Computed values

HfSiO4 (space group I41/amd), -1% biaxial strain in the (100) plane; r2SCAN; lowest optical phonon frequency at Γ (imaginary shown as negative): 131.7 cm^-1; directionally averaged lattice thermal conductivity κ_L at 300 K: 22.03 W/m·K; phonon thermal conductivity perpendicular to the c-axis at 300 K: 21.66 W/m·K; κ_ph ∥ c at 300 K: 22.78 W/m·K; directionally averaged lattice thermal conductivity at 300 K without isotope scattering: 22.18 W/m·K; vs measured: unstrained HfSiO4 (I41/amd): thermal conductivity 11 W/(m K) (polycrystal, 295 K), thermal conductivity 13.3 W/(m K) (polycrystal, 97.6% dense, 303 K, laser flash and hot disk)
TaRh2 (space group Cmcm), -3.6% equibiaxial strain in (010); SevenNet-l3i5 (machine-learned potential); lowest optical phonon frequency at Γ (imaginary shown as negative): 47.98 cm^-1
BaHfAs2O8 (space group C2/m), using the BaTiAs2O8 cell parameters; r2SCAN; lowest optical phonon frequency at Γ (imaginary shown as negative): 16.91 cm^-1; mean electronic dielectric constant ε_∞: 3.136; polarization-averaged long-wavelength refractive index: 1.771
IrGa2 (space group P-62m); PET-MAD-S 1.6 (machine-learned potential); lowest optical phonon frequency at Γ (imaginary shown as negative): 77.75 cm^-1
MoPt2 (space group I4/mmm); HSE06; lowest optical phonon frequency at Γ (imaginary shown as negative): 48.31 cm^-1
ZrP2O6F2 (space group P-3m1); HSE06+D3(BJ); lowest optical phonon frequency at Γ (imaginary shown as negative): 37.95 cm^-1
Cs2SnF3Br (space group I4mm); PBEsol (remark: doubtful); lowest optical phonon frequency at Γ (imaginary shown as negative): -62.86 cm^-1
Cs2CaMgAs2 (space group P-4m2); BLYP; lowest optical phonon frequency at Γ (imaginary shown as negative): 44.84 cm^-1